DFT results

[r2SCAN] CsHSe in Ama2, no. 40 (remark: without LO-TO splitting): highest zone-center phonon frequency = 2358 cm⁻¹
[PBEsol] BeCdO₂ in Pmn2₁, no. 31 (remark: without LO-TO splitting): highest zone-center phonon frequency = 812 cm⁻¹
[HSE06] Sc₆Al₂NO in Fm3̄m, no. 225 (remark: without LO-TO splitting): highest zone-center phonon frequency = 528 cm⁻¹
[PBEsol] ScIr2RhB2 in Cmmm (remark: without LO-TO splitting): highest zone-center phonon frequency = 689 cm⁻¹
[PET-OMAD-S (machine-learned potential)] Al5N3PAs in Imm2 (remark: without LO-TO splitting): highest zone-center phonon frequency = 647 cm⁻¹
[LDA] zinc monoselenide in Fm3̄m, no. 225, ε_biax = +3% in the (001) plane (remark: without LO-TO splitting): highest zone-center phonon frequency = 143 cm⁻¹ [measured: unstrained ZnSe (zinc blende, F-43m): highest zone-centre phonon 205 cm⁻¹ (powder, 300 K, Raman scattering)]
[r2SCAN] YCuS₂ in P2/m, no. 10 (remark: without LO-TO splitting): highest zone-center phonon frequency = 334 cm⁻¹
[PBEsol] MgAs4O8 in P-1 (remark: without LO-TO splitting): highest zone-center phonon frequency = 715 cm⁻¹
[PBEsol] YZr₅Al₄ in P4/mmm, no. 123 (remark: without LO-TO splitting): highest zone-center phonon frequency = 297 cm⁻¹
[r2SCAN+D3(BJ)] Li₅CuO₄ in C2/m, no. 12 (remark: without LO-TO splitting): highest zone-center phonon frequency = 675 cm⁻¹
[r2SCAN] ScAgZnSn in Pmmm, no. 47 (remark: without LO-TO splitting): highest zone-center phonon frequency = 242 cm⁻¹
[BEEF-vdW] BaCu₂Te₂ in P3̄m1, no. 164 (remark: without LO-TO splitting): highest zone-center phonon frequency = 129 cm⁻¹
[PBEsol] silicon(IV) sulfide in Cc, no. 9 (remark: without LO-TO splitting): highest zone-center phonon frequency = 559 cm⁻¹ [measured: SiS2 (bulk chain structure of edge-sharing tetrahedra, Ibam): highest zone-centre phonon 630 cm⁻¹ (Raman)]
[rev-vdW-DF2] ZrWS₂Te₂ in P3m1, no. 156, at 6 GPa (remark: without LO-TO splitting): highest zone-center phonon frequency = 396 cm⁻¹
[r2SCAN] Be₃CdZn₂Te₆ in P3m1, no. 156 (remark: without LO-TO splitting): highest zone-center phonon frequency = 482 cm⁻¹
[HSE06] PdNi₂AgSn₂ in Cmmm, no. 65 (remark: without LO-TO splitting): highest zone-center phonon frequency = 246 cm⁻¹